DFT results

When ThTeF2 in Pmmn (-2.4% uniaxial strain along [001]) is calculated with r2SCAN meta-GGA, the calculated smallest direct gap is 1.749 eV.

When monoclinic AlGa₃N₂PSb in Cm is calculated with PET-OMat-S (machine-learned potential), the bulk modulus is 84 GPa.

When rhombohedral Ge₃Sn in R3̄m is calculated with HSEsol, the density of states within about 0.2 eV of the Fermi level is 0.023 states/eV per atom.

When Au2CuSn in R3m (-1.5% biaxial strain in the (10-10) plane) is calculated with SG4, the calculated band gap is 0.0 eV.

When cubic Ba₂CaSr in F4̄3m is calculated with rev-vdW-DF2, the density of states within about 0.2 eV of the Fermi level is 1.546 states/eV per atom.

When monoclinic MgNaO₂Rb in C2/c (at 20 GPa) is calculated with HSE06 hybrid DFT, the calculated smallest direct gap is 5.675 eV.

When tetragonal AuCa₃In₂ in P4/mmm is calculated with r2SCAN meta-GGA, the lattice constant a is 3.751 Å, the lattice constant c is 11.34 Å, the density is 5.692 g/cm³, the mean distance to the nearest neighbour is 3.219 Å and the mean distance from Au to its 8 nearest neighbours is 3.160 Å.

We ran PET-MAD-S 1.6 (machine-learned potential) on rhombohedral BiLi₂Rb in R3̄m and found that its bulk modulus is 15 GPa.

We ran HSE06 hybrid DFT on tetragonal AgGaSe₂ in P4̄m2 and found that its calculated band gap is 0.9 eV. Experimentally, AgGaSe2 (I-42d) has a band gap of 1.83 eV (direct).

When Sr2GeSe4 in P21/m (on the lattice of Sr2GeS4) is calculated with HSE06 hybrid DFT, the calculated smallest direct gap is 2.201 eV. Experimentally, unstrained Sr2GeSe4 (Ama2) has a band gap of 2.0 eV (optical).

When monoclinic BaNbO₈P₂ in C2/m is calculated with HISS (remark: doubtful: a missing or small moment may come from starting with too little spin, or none), the density of states within about 0.4 eV of the Fermi level is 0.178 states/eV per atom.

When tetragonal Ag₂AuPt in P4mm is calculated with r2SCAN+SOC, the density of states within about 0.2 eV of the Fermi level is 0.407 states/eV per atom and the mean Fermi velocity is 7.910 10⁵ m/s.

When monoclinic Ag₄STe₃Zr in Cm is calculated with GGA-PBEsol, the bulk modulus is 48 GPa.

When orthorhombic Cd₄HgTe₅ in Imm2 is calculated with r2SCAN meta-GGA, the lowest optical phonon at the zone centre (negative if imaginary) is 21.95 cm⁻¹, the mean lattice thermal conductivity at 300 K is 1.751 W/(m K) and the mean lattice thermal conductivity at 300 K with a single isotope of each element is 1.760 W/(m K).

We ran PET-MAD-S 1.6+D3(BJ) (machine-learned potential) on In2Al2AsBi3 in P3m1 (remark: without LO-TO splitting) and found that its top optical phonon is 348 cm⁻¹.

When cubic LiPdTiTl in F4̄3m is calculated with BEEF-vdW, the elastic constant C44 is 63.23 GPa, the Poisson's ratio (Hill average) is 0.325, the longitudinal speed of sound in a polycrystal is 3.975 km/s, the transverse speed of sound in a polycrystal is 2.023 km/s and the elastic Debye temperature is 262.8 K.

When MgCN2 in R-3m (-1% uniaxial strain along [0001]) is calculated with r2SCAN meta-GGA, the calculated smallest direct gap is 5.177 eV.

When tetragonal BaMoO₄ in I4₁/amd is calculated with LMBJ, the calculated band gap is 4.9 eV. Experimentally, BaMoO4 (scheelite, I41/a) has an optical gap of 4.3 eV (powder, solid-state synthesis at 900 C, crystallite size 154 nm, UV-Vis absorption).

When Li2BaTiO4 in I-42m is calculated with rigid-ion Morse (force field), the bulk modulus is 73 GPa.

When tetragonal CdMg₄S₄Se in I4̄m2 is calculated with DFT-LDA, the calculated band gap is 2.3 eV.

We ran rVV10 on orthorhombic Pb₃S₄Sn in Amm2 ((001) biaxial strain, ε = +1.6%) and found that its calculated smallest direct gap is 0.954 eV.

When trigonal C₆Nb₃Ta₂V in P3m1 is calculated with MACE-MPA-0 (machine-learned potential) (remark: without LO-TO splitting), the top optical phonon is 683 cm⁻¹.

We ran r2SCAN+D3(BJ)-ATM on rhombohedral BaS₃Sn in R3̄c and found that its energy of formation is -1.3 eV per atom.

We ran PET-OMat-S (machine-learned potential) on post-perovskite MgO₃Si and found that its lowest optical phonon at the zone centre (negative if imaginary) is 192.9 cm⁻¹.